First-principles data

[PBE+D3(BJ)] β-GaSe [P63/mmc], sheet, 4 layers: ionization energy = 5.24 eV; vs measured: GaSe (P-6m2): ionisation energy 5.4 eV (ultraviolet photoemission in ultrahigh vacuum)
[PBE+D3] GeP, Si substituting for Ge (site 3 of 3) in a sheet, 1 in 18: ionization energy = 5.88 eV